Simulation summary

[PBE] rhombohedral Ga4Al3P7 (space group R3m), R3m order with 43% unlike pairs: energy relative to the R3m order with 29% unlike pairs = 0.618 meV/atom
[PBE] rock-salt ZnO (space group Fm-3m), +1% biaxial strain in the (111) plane: volume = 10.3 Å³/atom; vs observed: unstrained ZnO (P63mc): volume 11.90 Å³/atom (293 K, diffraction)
[HSE06@PBE] trigonal HfSi7C8 (space group P3m1): calculated band gap = 1.76 eV
[PET-OMAD-S (machine-learned potential)] monoclinic Cd3Zn3S5Se (space group Cm): formation energy = -0.69 eV/atom
[PBE] WSSe, sheet (remark: doubtful): work function = 4.75 eV
[PBE] orthorhombic Tl2Cu2SnS4 (space group Ibam): volume = 24.1 Å³/atom; vs observed: volume 22.58 Å³/atom (175 K, diffraction)
[MACE-MPA-0 (machine-learned potential)] hexagonal TaNbN2 (space group P-6m2), -3.6% biaxial strain in the (0001) plane: energy relative to the unstrained cell = 75.04 meV/atom, mean in-plane stress, positive in tension = -32.35 GPa
[GW (G₀W₀@PBE)] trigonal HfZrS2Se2 (space group P3m1): calculated band gap = 1.09 eV
[PBEsol] monoclinic MnBiS2Cl (space group C2/m): calculated band gap = 0.19 eV
[PBE] beta′-AuZn, +2% biaxial strain in the (001) plane: density of states within about 0.2 eV of the Fermi level = 0.243 states/eV per atom, mean Fermi velocity = 14.53 10⁵ m/s, mean in-plane stress, positive in tension = 0.367 GPa
[HSEsol] MgI2 (space group R-3m): calculated smallest direct gap = 4.575 eV
[PBEsol] trigonal ZrTiWN3 (space group P3m1): density = 9.823 g/cm³, mean distance to the nearest neighbour = 2.149 Å, lattice constant a = 3.057 Å, lattice constant c = 7.623 Å, mean distance from the W site to its 6 nearest neighbours = 2.156 Å